DFT results

Task: estimate the HSE06@PBE result for a sheet of ordered GeS0.5Se0.5 (P21/m, no. 11) (3 layers).
Answer: calculated Eg 1.6 eV
In experiments on bulk GeS0.5Se0.5 (alloy, Pnma), the band gap is 1.28 eV (optical absorption).

Task: estimate the r²SCAN result for Ni6In2BiSb (Pmm2) (remark: doubtful: it includes the strain energy of another functional's geometry).
Answer: formation enthalpy 0.0 eV atom⁻¹

Q: What does GGA-PBEsol give for a (010) slab of Li2PdO2 (Immm, no. 71) (3.8 Å film)?
A: The conduction band minimum below the vacuum level is 2.6 eV.

Q: What does GGA-PBE give for a (11-20) slab of NaYO2 (R-3m, no. 166) (6.8 Å film)?
A: The avg. NN distance rNN is 2.196 Å, the geometric slab thickness excluding atomic radii is 4.826 Å and the minimum nearest-neighbour distance is 2.133 Å.

Q: What does GGA-PBE give for Fe2PtNi (C2/m, no. 12)?
A: The minimum nearest-neighbour distance is 2.516 Å.

Q: What does DFT-LDA give for a sheet of Mo2NbReS8?
A: The IP is 6.1 eV.

Task: estimate the GGA-PBEsol result for a (010) slab of ordered Mo0.75W0.25Si2 (Immm, no. 71) (3.9 Å film).
Answer: avg. NN distance rNN 2.486 Å, geometric slab thickness excluding atomic radii 2.458 Å and minimum nearest-neighbour distance 2.432 Å

Task: estimate the PBE+D3 result for a sheet of delta-GaSe (P63mc, no. 186) (4 layers).
Answer: calculated Eg 1.2 eV
As measured, GaSe (P63mc) has a band gap of 3.0 eV (film, 2 layers, 77 K, scanning tunnelling spectroscopy).

Task: estimate the GGA-PBEsol result for a (100) slab of alpha-PbO2-type SnO2 (7.2 Å film).
Answer: conduction band minimum below the vacuum level 6.7 eV
As measured, SnO2 (phase not stated) has an electron affinity of 4.3 eV (conduction band minimum relative to vacuum).

Task: estimate the GGA-PBE result for a neutral aluminum-on-indium antisite defect (AlIn) (next to 4 P) in In3Al3P4As2 (Cm, no. 8) (36-atom cell, from the pure elements) (remark: doubtful: it includes the strain energy of another functional's geometry).
Answer: formation energy -0.9 eV

Q: What does DFT-LDA give for a (110) slab of B2 NiAl (12.2 Å film) (remark: doubtful: it includes the strain energy of another functional's geometry)?
A: The surface energy σ is 1.9 J/m^2.

Task: estimate the PBE+SOC result for Ge-I (remark: doubtful).
Answer: density of states within about 0.2 eV of the Fermi energy 0.017 states/eV per atom

Q: What does r²SCAN give for a (11-20) slab of ordered Ga0.5Al0.5P (P3m1, no. 156) (5.7 Å film)?
A: The conduction band minimum below the vacuum level is 4.5 eV.

Q: What does r²SCAN give for LiZnP (F-43m)?
A: The a-axis lattice constant is 5.703 Å.
As measured, LiZnP (F-43m) has a = 5.78 Å (antifluorite type).

Q: What does r²SCAN give for a (010) slab of pyrite PdSe2 (6.3 Å film) (remark: doubtful: it includes the strain energy of another functional's geometry)?
A: The surface energy σ is 0.1 J/m^2.

Task: estimate the GGA-PBE result for IrPd2NiGe2 (P-4m2, no. 115).
Answer: density of states within about 0.2 eV of the Fermi energy 0.374 states/eV per atom

Task: estimate the GGA-PBE result for CdSnO3 (C2/m, no. 12).
Answer: CBM effective mass 0.20 mₑ

Q: What does GGA-PBE give for a bromine-for-tellurium substitution (BrTe) (site 1 of 2) in a sheet of WTe2 (4.17% Br)?
A: The work function is 4.3 eV.

Task: estimate the GGA-PBEsol result for a (11-20) slab of TaHgS2 (R-3m, no. 166) (9.9 Å film).
Answer: density of states within about 0.2 eV of the Fermi energy 0.247 states/eV per atom

Task: estimate the r²SCAN result for the (11-20) surface of PbZnS2 (R3m) (3.9 Å film).
Answer: conduction band minimum below the vacuum level 3.1 eV

Task: estimate the GGA-PBEsol result for a (001) slab of alpha-Fe (4.2 Å film).
Answer: density of states within about 0.2 eV of the Fermi energy 1.203 states/eV per atom, spin polarisation near the Fermi level -63.47 % and largest atomic spin magnetic moment 2.854 μB

Task: estimate the DFT-LDA result for a sheet of alpha-HgI2 (1 layer).
Answer: CBM effective mass 0.55 mₑ

Task: estimate the GGA-PBEsol result for a neutral C vacancy in zinc-blende HfC (F-43m) (32-atom cell).
Answer: average displacement of first-nearest-neighbor atoms away from the defect site -0.022 Å and maximum host-atom displacement 0.043 Å

Task: estimate the PET-MAD-S 1.6 (machine-learned potential) result for a (100) slab of AlB2N2P (Imm2, no. 44) (3.8 Å film).
Answer: surface energy σ 2.4 J/m^2

Q: What does DFT-LDA give for SnPtS2Se2 (P2/m, no. 10)?
A: The hole conductivity effective mass (directional harmonic mean) is 0.433 mₑ, the shear modulus (VRH average) is 27.99 GPa, the E_Hill is 70.08 GPa and the ν (Hill average) is 0.252.

Q: What does HSE06@PBE give for a phosphorus-for-oxygen substitution (PO) (2-fold site) in BiSi2NbO8 (I-4m2, no. 119) (1 in 24)?
A: The calculated max. energy gap near EF is 0.871 eV, the calculated energy gap between occupied and unoccupied states is 0.802 eV, the net spin magnetisation per cell is 0.999 μB and the largest atomic spin magnetic moment is 0.229 μB.

Q: What does DFT-LDA give for TaRe (Cmmm, no. 65)?
A: The density of states within about 0.2 eV of the Fermi energy is 0.529 states/eV per atom and the avg. Fermi velocity vF is 7.036 10⁵ m/s.

Q: What does GGA-PBEsol give for FeCo5 (Cm, no. 8)?
A: The mean interatomic distance between cobalt and its 12 nearest neighbouring atoms is 2.454 Å.

Task: estimate the rSCAN result for a sheet of WSeTe (remark: doubtful).
Answer: conduction band minimum below the vacuum level 4.2 eV

Task: estimate the GGA-PBEsol result for MnSeO4 (Cmcm, no. 63) (remark: not the ground state).
Answer: a-axis lattice constant 5.560 Å, cell length b 8.350 Å and lattice parameter c 6.730 Å

Task: estimate the GGA-PBEsol result for C substituting for B in CrB (Cmcm) (1 in 12).
Answer: density of states within about 0.4 eV of the Fermi energy 0.686 states/eV per atom

Task: estimate the MACE-MPA-0 (machine-learned potential) result for a nitrogen-for-carbon substitution (NC) (site 2 of 3) in Ti8C5 (R-3m, no. 166) (1 in 20).
Answer: substitutional energy -2.0 eV